Calculated properties

## HfSeTe (space group C2)
r2SCAN+D3(BJ) results
electronic density of states near the Fermi level (within about 0.2 eV): 0.090 states/eV per atom

## MgInSnSb (space group P4mm)
hybrid DFT (HSE06) results
remark: doubtful
electronic density of states near the Fermi level (within about 0.2 eV): 0.410 states/eV per atom
mean magnitude of the group velocity on the Fermi surface: 9.513 10⁵ m/s

## CoSi (space group C2/m)
hybrid DFT (HSE06) results
electronic density of states near the Fermi level (within about 0.2 eV): 0.293 states/eV per atom

## Ca2FePbO6 (space group I4/m)
hybrid DFT (HSE06) results
remark: not the ground state
electronic density of states near the Fermi level (within about 0.2 eV): 0.065 states/eV per atom
spin polarization near the Fermi level: 84.39 %
maximum spin magnetic moment on a single atom: 3.444 μB

## UGa2 (space group P6/mmm)
BEEF-vdW results
remark: doubtful: the cell's symmetry or starting geometry may have kept it from a lower structure
electronic density of states near the Fermi level (within about 0.2 eV): 1.154 states/eV per atom
mean magnitude of the group velocity on the Fermi surface: 2.745 10⁵ m/s
spin polarization near the Fermi level: 43.36 %
maximum spin magnetic moment on a single atom: 2.545 μB
observed: ordered moment = 3 μB (for U, neutron diffraction)

## Ti2MoSiGe5 (space group C2)
r2SCAN+SOC results
electronic density of states near the Fermi level (within about 0.2 eV): 0.298 states/eV per atom

## Ru9Co (space group P-6m2)
N12 results
electronic density of states near the Fermi level (within about 0.2 eV): 0.911 states/eV per atom
spin polarization near the Fermi level: -3.84 %
maximum spin magnetic moment on a single atom: 1.072 μB

## Zr2CrAg (space group P4/mmm), (001)-plane biaxial strain: -1%
DFT-PBEsol results
electronic density of states near the Fermi level (within about 0.2 eV): 1.000 states/eV per atom
mean magnitude of the group velocity on the Fermi surface: 3.080 10⁵ m/s
strain energy per atom: 1.468 meV/atom
mean in-plane stress (negative in compression): -1.271 GPa

## ReCl6 (space group P-31m)
rev-vdW-DF2 results
electronic density of states near the Fermi level (within about 0.2 eV): 0.654 states/eV per atom
spin polarization near the Fermi level: 57.96 %
maximum spin magnetic moment on a single atom: 0.759 μB

## Ti3Cu (space group Pm-3m)
DFT-PBEsol results
electronic density of states near the Fermi level (within about 0.2 eV): 1.680 states/eV per atom
mean magnitude of the group velocity on the Fermi surface: 1.641 10⁵ m/s

## ScNbMn2 (space group P4/mmm)
MGGAC results
electronic density of states near the Fermi level (within about 0.2 eV): 0.869 states/eV per atom
spin polarization near the Fermi level: -77.74 %
maximum spin magnetic moment on a single atom: 1.460 μB

## NiAs-type PtSn (space group P63/mmc), +3.6% shear strain between [11-20] and [1-100]
hybrid DFT (HSE06) results
electronic density of states near the Fermi level (within about 0.2 eV): 0.296 states/eV per atom
mean magnitude of the group velocity on the Fermi surface: 12.32 10⁵ m/s

## Ag3Hg (space group Pm-3m)
DFT-PBEsol results
electronic density of states near the Fermi level (within about 0.2 eV): 0.264 states/eV per atom
mean magnitude of the group velocity on the Fermi surface: 12.31 10⁵ m/s

## BaCo2Si (space group Pmmn)
DFT-PBEsol results
electronic density of states near the Fermi level (within about 0.2 eV): 1.151 states/eV per atom
spin polarization near the Fermi level: -66.81 %
maximum spin magnetic moment on a single atom: 0.907 μB

## SnHfMoS6 (space group P3m1), at 6 GPa
r2SCAN+rVV10 results
electronic density of states near the Fermi level (within about 0.2 eV): 0.181 states/eV per atom

## perovskite-type Mn4C (space group Pm-3m)
DFT-PBEsol results
remark: doubtful
electronic density of states near the Fermi level (within about 0.2 eV): 0.797 states/eV per atom
spin polarization near the Fermi level: 47.18 %
arithmetic mean of the Voigt and Reuss shear moduli: 164.5 GPa
E_VRH: 397.4 GPa
elastic constant C11: 536.8 GPa
elastic constant C12: 72.26 GPa

## MgAu2Ga (space group Fm-3m), +2.4% biaxial strain in the (001) plane
hybrid DFT (HSE06) results
electronic density of states near the Fermi level (within about 0.2 eV): 0.218 states/eV per atom

## ReRu3Co2 (space group Amm2), at the lattice parameters of MnRu3Co2
DFT-PBEsol results
electronic density of states near the Fermi level (within about 0.2 eV): 0.911 states/eV per atom

## WPtSe4 (space group C2/m)
rev-vdW-DF2 results
electronic density of states near the Fermi level (within about 0.2 eV): 0.495 states/eV per atom

## TiPdGe (space group P-6m2)
hybrid DFT (HSE06) results
electronic density of states near the Fermi level (within about 0.2 eV): 0.304 states/eV per atom
arithmetic mean of the Voigt and Reuss shear moduli: 66.28 GPa
E_VRH: 175.4 GPa
elastic constant C11: 289.4 GPa
elastic constant C12: 164.6 GPa
elastic constant C13: 85.41 GPa

## Pb2HgSnS4 (space group Pmm2)
DFT (LDA) results
electronic density of states near the Fermi level (within about 0.2 eV): 0.123 states/eV per atom

## Al5N3P2 (space group I4/mmm)
SOGGA results
electronic density of states near the Fermi level (within about 0.2 eV): 0.148 states/eV per atom

## CeNiSi (space group I4_1md)
DFT (r2SCAN) results
electronic density of states near the Fermi level (within about 0.2 eV): 1.350 states/eV per atom
arithmetic mean of the Voigt and Reuss shear moduli: 30.64 GPa
E_VRH: 84.22 GPa
elastic constant C11: 143.8 GPa
elastic constant C12: 87.97 GPa
elastic constant C13: 94.33 GPa

## Zr2AgNi3In2 (space group P-4m2)
SOGGA11 results
electronic density of states near the Fermi level (within about 0.2 eV): 0.730 states/eV per atom

## CaRhCl6 (space group R-3), +2.25% shear strain between [0001] and [11-20]
DFT-PBEsol results
electronic density of states near the Fermi level (within about 0.2 eV): 0.745 states/eV per atom
strain energy per atom: 0.668 meV/atom
stress in shear: 0.416 GPa

## Pt5Cu3 (space group Cmmm)
DFT-PBEsol results
electronic density of states near the Fermi level (within about 0.2 eV): 0.838 states/eV per atom
arithmetic mean of the Voigt and Reuss shear moduli: 75.60 GPa
E_VRH: 205.4 GPa
Poisson's ratio (Hill): 0.358
longitudinal acoustic velocity (polycrystalline average): 4.413 km s⁻¹
S-wave velocity of the polycrystalline material: 2.073 km s⁻¹

## Co2B (space group I4/mcm)
DFT (r2SCAN) results
electronic density of states near the Fermi level (within about 0.2 eV): 0.480 states/eV per atom
spin polarization near the Fermi level: -51.69 %
maximum spin magnetic moment on a single atom: 1.438 μB
observed: ordered moment = 0.76 μB (tetragonal I4/mcm, for Co, magnetization)

## RuCo3Ag (space group R3m)
DFT-PBEsol results
electronic density of states near the Fermi level (within about 0.2 eV): 1.177 states/eV per atom
spin polarization near the Fermi level: -34.31 %
maximum spin magnetic moment on a single atom: 1.687 μB

## Y2InC (space group P6_3/mmc)
DFT-PBEsol results
electronic density of states near the Fermi level (within about 0.2 eV): 0.867 states/eV per atom
arithmetic mean of the Voigt and Reuss shear moduli: 34.41 GPa
E_VRH: 89.01 GPa
elastic constant C11: 123.2 GPa
elastic constant C12: 60.11 GPa
elastic constant C13: 35.33 GPa

## Co3Si (space group P6_3/mmc), +3% uniaxial deformation along [1-100], cell otherwise fixed
hybrid DFT (HSE06) results
electronic density of states near the Fermi level (within about 0.2 eV): 0.491 states/eV per atom
strain energy per atom: 13.01 meV/atom
σ_uniaxial (tensile > 0): 13.35 GPa

## MnCoC2 (space group Pm)
DFT (r2SCAN) results
electronic density of states near the Fermi level (within about 0.2 eV): 0.426 states/eV per atom
mean magnitude of the group velocity on the Fermi surface: 3.214 10⁵ m/s
spin polarization near the Fermi level: 11.28 %
maximum spin magnetic moment on a single atom: 3.071 μB

## AgSbTe2 (space group Cmmm)
SOGGA results
electronic density of states near the Fermi level (within about 0.2 eV): 0.402 states/eV per atom
mean magnitude of the group velocity on the Fermi surface: 8.154 10⁵ m/s
energy relative to the Amm2 phase: 7.53 meV/atom